At the DFT-PBEsol level, a substitutional Cu impurity at the Ir site in Ru₅Ir in R32 (1 out of 4) shows a ΔE_sub of 1.28 eV.
At the DFT-PBEsol level, manganese telluride in P6₃/mmc (remark: not the ground state) shows a unit-cell parameter a of 4.143 angstrom and a length of lattice vector c of 5.706 angstrom. Experimentally, it has a = 4.12, c = 6.69 Å (NiAs type).
At the DFT-PBEsol level, a CuTe₂I(110) slab in P2₁/c (8.0 Å thick layer) shows an E_vac − E_CBM of 5.03 eV.
At the r2SCAN+D3(BJ) level, a substitutional Si impurity at the As site in thortveitite-type magnesium pyroarsenate (1 out of 6) shows a total spin moment m_s of the cell of 1 Bohr magnetons and a largest local magnetic moment (spin contribution) of 0.361 Bohr magnetons.
According to DFT-PBEsol, a delta1-molybdenum mononitride(11-20) slab (7.2 Å thick layer) has a DOS near E_F (about ±0.2 eV) of 0.686 states/eV per atom.
According to DFT-PBEsol, NbTa2Si6 in C222 has a DOS near E_F (about ±0.4 eV) of 0.314 states/eV per atom.
According to HSE06@PBE, a sheet of InGaSeTe in P3m1 (2 layers) has a theoretical E_gap of 1.70 eV.
According to DFT-PBEsol, a NbNO(110) slab in I4₁md (7.0 Å thick layer) has an E_vac − E_CBM of 4.54 eV.
According to DFT-r2SCAN, a silicon carbide(10-10) slab in P6₃/mmc (9.9 Å thick layer) has a WF of 6.12 eV. In experiments on SiC (phase not stated), the work function is 3.5 eV (effective Richardson value, thermionic emission).
At the DFT-r2SCAN level, an Ag₂Ti₂SiGe(100) slab in Pmn2₁ (3.8 Å thick layer) shows a surface energy per unit area of 1.37 J m-2.
At the DFT-PBE level, neutral interstitial Cu in alpha-gallium fluoride (supercell size: 32 atoms, chemical potential limit: F-rich) shows a formation energy of 3.10 eV.
According to DFT-PBE, the (11-20) surface of WC-type NbN in P-6m2 (5.9 Å film) has a WF of 3.57 eV. Experiment gives NbN (phase not stated) a work function of 3.92 eV.
According to HSE06@PBE, theta-alumina in C2/m has a theoretical E_gap of 6.38 eV. Experiment gives it a band gap of 7.4 eV (θ).
According to DFT-PBEsol, the (100) surface of α-PbO2-type GeO2 in Pbcn (4.3 Å film) has a theoretical E_gap of 2.05 eV. In the lab, bulk GeO2 (rutile, P42/mnm) shows a band gap of 4.68 eV (10 K, optical absorption).
At the DFT (LDA) level, S substituting for B in Ni2B in I4/mcm (12.5% S) shows a DOS near E_F (about ±0.4 eV) of 0.551 states/eV per atom.
According to PET-OMat-S (machine-learned potential), Ga₄PAsSb₂ in Cm has a frequency of the lowest Γ-point optical mode (negative values denote imaginary frequencies) of 46.57 1/cm.